## Hf4Zr3C3N4 (I4mm)
PET-OMat-S (machine-learned potential) results
volume: 12.2 Å³ per atom

## ordered W$_{0.5}$Mo$_{0.5}$Te$_{2}$ (P$\bar{6}$m2), biaxially strained by +3% in the (0001) plane
PBE0@PBE results
calculated E$_{gap}$: 1.55 eV

## cubic perovskite SrMnO$_{3}$, at 4.5 GPa
DFT (LDA) results
magnetic moment per atom: 0.59 μB per atom

## Nb3CN2 (P-3m1)
DFT (PBE) results
DOS near E$_{F}$ (about ±0.2 eV): 0.451 states/eV per atom

## Au$_{3}$Ag$_{3}$Sb$_{2}$ (Pmm2)
PET-MAD-S 1.6 (machine-learned potential) results
remark: doubtful: it relaxed to a cell whose proportions differ from the given one's by over 8%
lowest ω$_{opt}$(Γ) (< 0 if imaginary): -62.21 cm^-1

## ordered Cd$_{0.5}$Hg$_{0.5}$S (Cm)
DFT (PBEsol) results
calculated E$_{gap}$: 0.23 eV

## Li$_{4}$ZrS$_{3}$O (Cmc2$_{1}$), -0.8% [100] uniaxial strain
DFT (PBE) results
calculated E$_{gap}$: 2.66 eV

## InGaN2 (P3m1)
DFT (PBEsol) results
lowest ω$_{opt}$(Γ) (< 0 if imaginary): 104.9 cm^-1

## CoGaAl (F$\bar{4}$3m)
DFT (PBE) results
compression modulus: 116 GPa

## VMoN$_{2}$ (P$\bar{3}$m1), biaxially strained by -2.4% in the (0001) plane
DFT (PBEsol) results
DOS near E$_{F}$ (about ±0.2 eV): 0.454 states/eV per atom
Fermi velocity averaged over the Fermi surface: 5.146 10⁵ m/s
elastic strain energy: 26.24 meV per atom
direction-averaged in-plane stress σ$_{ip}$ (positive for tension): -19.80 GPa

## Zr$_{2}$W$_{3}$N$_{5}$ (I4/mmm)
DFT (PBE) results
remark: doubtful: it includes the strain energy of another functional's geometry
ΔE$_{f}$: -0.51 eV per atom

## SrPbTi$_{2}$O$_{6}$ (Pmm2)
PBE0 results
calculated E$_{gap}$: 4.08 eV
experimental value: Pb0.5Sr0.5TiO3 (alloy): optical gap = 3.55 eV (film)

## KBaTi$_{2}$O$_{6}$ (P4/mmm), biaxially strained by +1.6% in the (001) plane
DFT (LDA) results
perpendicular strain ε$_{⊥}$ along the (001) normal: -1.050 %

## diamond cubic Si (Fd-3m)
hybrid DFT (HSE06) results
calculated E$_{gap}$: 1.20 eV
experimental value: band gap = 1.14 eV (diamond, 298 K)

## S (P3$_{2}$21)
r2SCAN+D3(BJ) results
volume: 23.8 Å³ per atom
experimental value: S (Fddd): volume = 25.78 Å³/atom (diffraction)

## NaCuO (I4/mmm), biaxially strained by +2% in the (001) plane
DFT (LDA) results
directionally averaged hole effective mass (harmonic mean): 3.295 m₀
elastic strain energy: 5.232 meV per atom
direction-averaged in-plane stress σ$_{ip}$ (positive for tension): 2.815 GPa

## Ru4Pt2NiAl7 (P4mm), at 8 GPa
DFT (PBEsol) results
volume: 12.8 Å³ per atom

## rock-salt ZrN (Fm-3m)
DFT (PBE) results
DOS near E$_{F}$ (about ±0.2 eV): 0.326 states/eV per atom
Fermi velocity averaged over the Fermi surface: 10.35 10⁵ m/s
VRH shear modulus G: 148.3 GPa
Young's modulus (Voigt–Reuss–Hill average): 371.5 GPa
elastic stiffness constant C$_{11}$: 527.7 GPa
elastic stiffness constant C$_{12}$: 111.5 GPa
experimental value: shear modulus = 153 GPa (rock salt, average shear modulus), Young's modulus = 510 GPa (fcc), C11 = 471 GPa (rock salt), C12 = 88 GPa (rock salt)

## γ-CuBr (F-43m), -0.8% uniaxial strain along [110]
GFN1-xTB (tight binding) results
elastic strain energy: 0.170 meV per atom
uniaxial stress (tension positive): -0.262 GPa

## ordered PdGe$_{0.25}$Si$_{0.75}$ (Pm)
DFT (PBE) results
volume: 15.6 Å³ per atom

## HfSn$_{2}$Se$_{6}$, two-dimensional crystal, both in-plane lattice constants changed by +0.75%
revPBE results
VBM depth below vacuum: 5.70 eV

## Hf3NbO8 (Amm2), -1% uniaxial strain along [010]
DFT (PBEsol) results
maximum first-shell bond length around hafnium: 2.362 Å
average transverse strain: 0.342 %

## GeTaVS$_{6}$, two-dimensional crystal, +6% in-plane uniaxial strain perpendicular to the shortest lattice vector
DFT (LDA) results
remark: doubtful: the gap is so narrow that the bands may be crossed or inverted
calculated lowest direct bandgap: 0.253 eV

## PbPd$_{2}$O$_{3}$ (Cmmm), at 4 GPa
DFT (r2SCAN) results
DOS near E$_{F}$ (about ±0.2 eV): 0.559 states/eV per atom